Calculated properties

Task: estimate the PET-OMat-S (machine-learned potential) result for intermetallic Pd3Co2In2 in C2/m.
Answer: bulk modulus K 130 GPa

Q: What does G0W0+BSE give for Li2TiF6 in P42/mnm (+2.4% biaxial strain in the (100) plane, other dimensions held)?
A: The ground-state direct-exciton binding energy is 3.223 eV, the lowest bright exciton energy is 6.323 eV and the n(589 nm) with excitonic effects is 1.537.

Q: What does DFT-HSE06 give for strontium iridium rhodium oxide (SrIrRhO6) in P-31m (remark: doubtful: a missing or small moment may come from starting with too little spin, or none)?
A: The net magnetization is 0.10 μB per atom.

Task: estimate the SOGGA result for Mo2Ta2S5Te3 in P3m1.
Answer: max. atomic spin moment m_s 0.163 μB

Q: What does r²SCAN0 give for Sn3Pt2S7Se3 in P3m1?
A: The calculated VBM–CBM gap is 1.98 eV.

Q: What does DFT-HSE06 give for a sheet of SnGeS4 (on the lattice of SnGeSe4)?
A: The EA is 5.61 eV.

Task: estimate the DFT-PBEsol result for intermetallic Ti8Mn3Ag in P4/mmm.
Answer: c33 196.6 GPa, c44 2.38 GPa and Poisson's ratio (Voigt–Reuss–Hill average) 0.428

Q: What does PBEsol+DMFT give for Co3PtNi2 in I41/amd (+1.2% biaxial strain in the (001) plane)?
A: The calculated VBM–CBM gap is 0.00 eV.

Q: What does SevenNet-l3i5 (machine-learned potential) give for Sc8AsP5Se2 in Immm?
A: The ΔH_f is -1.56 eV atom⁻¹.

Task: estimate the RPA@PBEsol result for intermetallic CoPtPdCu in F-43m (remark: doubtful: it includes the strain energy of another functional's geometry).
Answer: ΔH_f -0.10 eV atom⁻¹

Task: estimate the DFT-r2SCAN result for Ta2TiGe3C6 in P3m1 (on the lattice of Ta2TiSi3C6).
Answer: calculated VBM–CBM gap 0.00 eV

Task: estimate the DFT-r2SCAN result for intermetallic WAu3 in Pmmn.
Answer: atomic volume 16.9 Å³/atom

Task: estimate the DFT-PBEsol result for Li3SbO4 in C2/m.
Answer: G_H 40.07 GPa, modulus of elasticity (Hill average) 104.4 GPa, Poisson's ratio (Voigt–Reuss–Hill average) 0.303, longitudinal sound speed in the polycrystalline material 5.636 km s⁻¹ and transverse sound velocity v_t of the polycrystalline aggregate 2.998 km s⁻¹

Task: estimate the DFT-r2SCAN result for ordered Sn0.5Si0.5O2 in P312 (+3% isotropic strain within the (0001) plane).
Answer: out-of-plane strain ε_⊥ for the (0001) orientation -1.724 %

Task: estimate the r²SCAN+rVV10 result for LiAgAl2Sn2Se8 in Imm2 (uniaxial strain ε = +0.5% along [001]).
Answer: elastic strain energy 0.068 meV/atom and uniaxial stress σ (positive in tension) 0.194 GPa

Task: estimate the SevenNet-0 (machine-learned potential) result for Sc3Au2Ga4 in C2/m.
Answer: ΔH_f -0.69 eV atom⁻¹

Q: What does DFT-HSE06 give for Sn9Ge3Si8 in C2 (+2% uniaxial strain along [001], other dimensions held)?
A: The calculated direct band gap is 0.358 eV.

Q: What does DFT-HSE06 give for Ga4Al4P5As3 in Pmm2 (P = 4 GPa)?
A: The E_onset (α = 10 μm⁻¹) is 3.512 eV, the reflectance at 589 nm is 26.72 %, the 589 nm refractive index is 3.140, the extinction coefficient at 589 nm is 0.001, the 193 nm refractive index is 2.092 and the extinction coefficient at 193 nm is 2.988.

Task: estimate the PET-OMat-S (machine-learned potential) result for BaCa3Ge4O12 in Pm (-3.6% isotropic strain within the (100) plane) (remark: doubtful).
Answer: elastic strain energy 33.34 meV/atom and average in-plane stress (tensile positive) -14.00 GPa

Task: estimate the TPSS result for Zn3Pb5Se4Te4 in Cm.
Answer: m_e* 0.47 m_0

Task: estimate the DFT-HSE06 result for lanthanum palladium oxide (La4PdO7) in C2/m.
Answer: a-axis length 13.35 Å, unit-cell parameter b 4.046 Å, lattice constant c 9.348 Å, D_calc 6.971 g cm⁻³, mean nearest-neighbour distance 2.228 Å and conventional unit-cell parameter β 133.1 degrees
When La4PdO7 (C2/m) is measured, a = 13.469, b = 4.026, c = 9.448 Å (diffraction, on the paper's own axes).

Task: estimate the DFT (LDA) result for rock-salt PbTe in Fm-3m.
Answer: elastic-constant Debye temperature T_D 193.2 K
Experiment gives PbTe (Fm-3m) a Debye temperature of 136 K (from elastic constants, ultrasonic wave velocity).

Q: What does WC give for titanium vanadium chromium nitride (TiVCr2N4) in Pmm2 (P = 4.5 GPa) (remark: doubtful)?
A: The N(E) within ~0.2 eV of E_F is 0.474 states/eV per atom, the spin polarization near the Fermi level is -26.34 % and the max. atomic spin moment m_s is 2.070 μB.

Q: What does DFT-r2SCAN give for intermetallic Nb3Al2Mo4 in P-3m1 (uniaxial strain ε = -1.5% along [1-100])?
A: The average Poisson strain is 0.527 %.